Simulation summary

DFT (r2SCAN) gives the neutral O vacancy (VO) in SrB2MnO6 (space group #148) (40-atom cell) a net spin magnetic moment per cell of 14 Bohr magnetons and a largest local spin magnetic moment μ_spin of 3.440 Bohr magnetons.

RS-DDH predicts that SrLiTeF (space group #129) has a theoretical electronic band gap of 3.90 eV.

DFT (r2SCAN) gives the (110) surface of Pb3Se2Te (space group P2/m) (3.8 Å film) a surface energy of 0.46 J/m2.

hybrid DFT (HSE06) gives Sb on the Ge site (SbGe) (4-fold site) in Sr2ScIr4Ge3 (space group #115) (1 in 12) a substitution energy of -0.79 eV.

DFT (r2SCAN) gives neutral antisite As on the Pd sublattice (AsPd) (site 2 of 3) in La2Pd4As3P (space group #115) (40-atom cell) an electronic density of states near the Fermi level (within about 0.4 eV) of 0.345 states/eV per atom.

DFT (r2SCAN) gives In on the Si site (InSi) in MgCu2SiS4 (space group #31) (1 in 4) a theoretical largest spacing between adjacent energy levels near the Fermi level of 2.055 eV and a theoretical gap between the highest occupied and lowest unoccupied levels of 0.000 eV. In the lab, undoped MgCu2SiS4 (Pmn21) shows a band gap of 3.2 eV (powder, UV/Vis/NIR diffuse reflectance).

PET-MAD-S 1.6 (machine-learned potential) predicts that Ca4ZrPd5 (space group #123) has a bulk elastic modulus of 69 GPa.

r2SCAN+D3(BJ) gives Sr on the Rb site (SrRb) in RbNbOBr4 (space group #5) (1 in 4) a substitution energy of -1.71 eV.